Computed values

ordered MgSi₀.₅Ge₀.₅O₃ [No. 146]
functional: GGA-PBE
remark: doubtful
hole effective mass mh* harmonically averaged over directions: 2.603 mₑ

GaAs [No. 156], Fe-on-Ga substitution, 1/18 substitution
functional: GGA-PBEsol
remark: doubtful
ΔE_sub: 1.84 eV

Be9Mg2Ga [P-62m]
functional: PET-OMAD-S (machine-learned potential)
atomic volume: 10.9 Å³/atom

HfRhGe [No. 189]
functional: GGA-PBEsol
atomic volume: 16.1 Å³/atom

Pt2Si3 [P63/mmc], (0001) surface, 6.1 Å film
functional: rSCAN
remark: doubtful: it includes the strain energy of another functional's geometry
surface energy: 1.25 J m-2

ordered Zr₀.₅Ti₀.₅GeSi [No. 22], (110)-oriented surface, film thickness 4.4 Å
functional: GGA-PBE
density of electronic states g(E) within roughly 0.2 eV on either side of the Fermi level: 0.481 states/eV per atom

Y₃C₂Br [No. 164]
functional: DFT-LDA
lowest optical phonon frequency at Γ (imaginary shown as negative): -194.4 1/cm

tetragonal scheelite BiVO₄ [No. 88], (001)-oriented surface, film thickness 8.7 Å
functional: r²SCAN
IP: 7.47 eV

ordered Mg₀.₈Zn₀.₂O [No. 12], neutral O vacancy (next to 4 Mg and 2 Zn), 30-atom supercell
functional: r²SCAN
average nearest-neighbor outward relaxation at the defect site: -0.047 Å
largest displacement of a host atom: 0.328 Å

Si₃C [No. 42]
functional: DFT-LDA
density of electronic states g(E) within roughly 0.4 eV on either side of the Fermi level: 0.243 states/eV per atom
highest Γ-point phonon frequency of the simulation cell: 719.1 1/cm
ΔE_mix vs. I4/mmm Si and I4/mmm C: 108.2 meV/atom

InPS₄ [No. 5], biaxially strained by +0.75% in the (100) plane
functional: GGA-PBEsol
lattice parameter a: 8.006 Å
lattice parameter b: 9.020 Å
c lattice constant: 5.630 Å

TiCoSi [No. 62], (010)-oriented surface, film thickness 3.7 Å
functional: DFT-LDA
E_vac − EF: 4.57 eV

GeBiSbTe₄ [No. 160], freestanding sheet, 1-layer slab
functional: rev-vdW-DF2
theoretical smallest direct gap: 1.013 eV
experimental value: bulk GeBiSbTe4 (trigonal, R-3m): band gap 0.2 eV

PNbS₄ [No. 82], (100)-oriented surface, film thickness 5.6 Å
functional: revPBE
remark: doubtful: it includes the strain energy of another functional's geometry
surface energy: 0.04 J m-2

MnAu₄ [No. 87]
functional: GGA-PBEsol
atomic volume: 16.4 Å³/atom

Sb₆STe₈ [No. 12]
functional: PET-OMat-S+D3(BJ) (machine-learned potential)
incompressibility: 26 GPa

K₂TiF₆ [No. 164], (101̄0)-oriented surface, film thickness 9.9 Å
functional: GGA-PBEsol
theoretical band-gap energy: 4.99 eV

hcp Mg [No. 194], neutral vacancy, 36-atom supercell
functional: r²SCAN
density of electronic states g(E) within roughly 0.4 eV on either side of the Fermi level: 0.370 states/eV per atom

KNb₄O₅F [No. 123]
functional: WC
density of electronic states g(E) within roughly 0.4 eV on either side of the Fermi level: 0.238 states/eV per atom

TiNiSi [No. 216]
functional: GGA-PBEsol
CBM effective mass: 0.85 mₑ

ordered W₀.₅Mo₀.₅N [No. 194], neutral Mo on the W site, 32-atom supercell
functional: optB86b-vdW
density of electronic states g(E) within roughly 0.4 eV on either side of the Fermi level: 0.426 states/eV per atom

Ga₂Al₂N₃P [No. 156], (112̄0)-oriented surface, film thickness 6.6 Å
functional: DFT-LDA
theoretical band-gap energy: 1.20 eV

CdZnTe2 [P3m1], Al substituting for Cd (site 1 of 2), 1 in 8
functional: AM05
remark: doubtful: it includes the strain energy of another functional's geometry
ΔE_sub: 0.98 eV

Ag₂Cr₃Se₅STe [No. 157]
functional: rev-vdW-DF2
remark: doubtful: it includes the strain energy of another functional's geometry
mixing enthalpy with respect to P6̄2m Ag₂Cr₃S₆Te and P6̄2m Ag₂Cr₃Se₆Te: -1.048 meV/atom

ordered Si₀.₅Ge₀.₅ [No. 156], Sb-on-Si substitution, 1/18 substitution
functional: PET-OMat-S (machine-learned potential)
ΔE_sub: 0.61 eV

ordered Ga₀.₄In₀.₆As [No. 8], Zn-on-In substitution (site 3 of 3), 1/9 substitution
functional: r²SCAN
remark: doubtful
ΔE_sub: 0.51 eV

rutile GeO₂ [No. 136]
functional: HSE06@PBE
theoretical largest Eg near the Fermi energy: 3.426 eV
theoretical E_gap (HOMO-LUMO): 3.426 eV
experimental value: band gap 4.6 eV (rutile)

Ga₅AlN₆ [No. 8], neutral Al on the Ga site (site 1 of 5), 24-atom simulation cell, with respect to the elemental phases
functional: r²SCAN
remark: doubtful: it includes the strain energy of another functional's geometry
E_form: -1.94 eV

vacancy-ordered double perovskite Cs2TeCl6 [Fm-3m]
functional: GGA-PBE
atomic volume: 35.4 Å³/atom
experimental value: volume 31.65 Å³/atom (diffraction)

CaMg2S3O12 [P63/m]
functional: DFT-LDA
remark: doubtful: it includes the strain energy of another functional's geometry
ΔEf: -2.43 eV atom⁻¹

SrPd₂BiP [No. 107]
functional: GGA-PBEsol
remark: without LO-TO splitting
maximum zone-center phonon frequency (no LO-TO splitting): 258 1/cm

AlInGa6N8 [Cm]
functional: DFT-LDA
remark: doubtful: it includes the strain energy of another functional's geometry
ΔEf: -0.75 eV atom⁻¹